Computed values

With HSE06+D3, we obtain for GaTaTe4 (space group Cmc21) an average volume per atom of 25.6 Å³/atom.

Calculations on InCrO3 (space group R3c) with r2SCAN+U+rVV10 yield an average volume per atom of 10.9 Å³/atom.

Calculations on ordered Hf0.5Zr0.5H3 (space group Pm-3) with DFT-r2SCAN yield an average volume per atom of 7.0 Å³/atom.

With DFT-PBE, we obtain for Tc2AlSi (space group Fm-3m) an average volume per atom of 13.5 Å³/atom.

With DFT-r2SCAN, we obtain for NaCaYF6 (space group P3) an average volume per atom of 12.1 Å³/atom.

With DFT-r2SCAN, we obtain for SrRh4P3 (space group P4/mmm) an average volume per atom of 16.7 Å³/atom.

Calculations on HfCrB2 (space group Amm2) with DFT-r2SCAN yield an average volume per atom of 10.5 Å³/atom.

Calculations on TiTcSi4 (space group P4/mmm) with DFT-r2SCAN yield an average volume per atom of 13.2 Å³/atom.

With r2SCAN+rVV10, we obtain for KNaMg2H3F3 (space group R-3m) an average volume per atom of 12.0 Å³/atom.

With DFT-r2SCAN, we obtain for CsAgTe (space group P63/mmc) an average volume per atom of 37.8 Å³/atom.

With DFT-r2SCAN, we obtain for antiperovskite Ca3PbN an average volume per atom of 23.6 Å³/atom.

Calculations on Y2Ni2I (space group P63/mmc) with r2SCAN+rVV10 yield an average volume per atom of 22.8 Å³/atom.

Calculations on K2NiF4-type Ca2GeO4 with DFT-r2SCAN yield an average volume per atom of 11.6 Å³/atom. Measurements on Ca2GeO4 (Pnma) find a volume of 14.46 Å³/atom (295 K, diffraction).

Calculations on LaCuSn2 (space group Cmcm) with DFT-r2SCAN yield an average volume per atom of 24.5 Å³/atom.

Calculations on O3-NaScO2 with DFT-r2SCAN yield an average volume per atom of 11.6 Å³/atom. When NaScO2 (R-3m) is measured, the volume is 11.77 Å³/atom (diffraction).

Calculations on ThPa4Co5Sn5 (space group I-4) with DFT-r2SCAN yield an average volume per atom of 21.6 Å³/atom.

Calculations on BaAg2CuTe3 (space group C2/m) with DFT-r2SCAN yield an average volume per atom of 27.6 Å³/atom.

With DFT-r2SCAN, we obtain for Mo3Re3Si2B (space group P-62m) an average volume per atom of 13.3 Å³/atom.

Calculations on Ti5CuSb2 (space group I4/mcm) with DFT-r2SCAN yield an average volume per atom of 17.4 Å³/atom.

With DFT-r2SCAN, we obtain for β-LiAg (space group Pm-3m) an average volume per atom of 15.5 Å³/atom. As measured, LiAg (Pm-3m) has a volume of 15.90 Å³/atom (diffraction).

With DFT-PBE, we obtain for LiIr2Ga (space group Fm-3m) an average volume per atom of 13.2 Å³/atom.

With DFT-r2SCAN, we obtain for Na3H(OH)2 (space group Cm) an average volume per atom of 10.8 Å³/atom.

With DFT-PBEsol, we obtain for BaPdH2 (space group P4/mbm) an average volume per atom of 15.2 Å³/atom.

Calculations on LiAl(CN2)2 (space group Pnnm) with DFT (LDA) yield an average volume per atom of 9.4 Å³/atom.

Calculations on LiPt2Cu2 (space group R-3m) with DFT-r2SCAN yield an average volume per atom of 13.3 Å³/atom.

With DFT-r2SCAN, we obtain for CaMgSn (space group P4/nmm) an average volume per atom of 27.5 Å³/atom. As measured, CaMgSn (Pnma) has a volume of 26.68 Å³/atom (diffraction).

Calculations on KAgTe (space group Cmcm) with r2SCAN+rVV10 yield an average volume per atom of 33.4 Å³/atom.

Calculations on MoTc2PH2 (space group P-6m2) with DFT-r2SCAN yield an average volume per atom of 10.1 Å³/atom.

With DFT-r2SCAN, we obtain for NbFeSi (space group Pnma) an average volume per atom of 13.9 Å³/atom.

With DFT-r2SCAN, we obtain for Th3Si4H2 (space group P-62m) an average volume per atom of 19.7 Å³/atom.

Calculations on Li2O2 (space group Pnma) with DFT-r2SCAN yield an average volume per atom of 8.1 Å³/atom. Experimentally, Li2O2 (P63/mmc) has a volume of 8.37 Å³/atom (diffraction).

With DFT-r2SCAN, we obtain for Pd6SnTe2 (space group I4mm) an average volume per atom of 19.0 Å³/atom.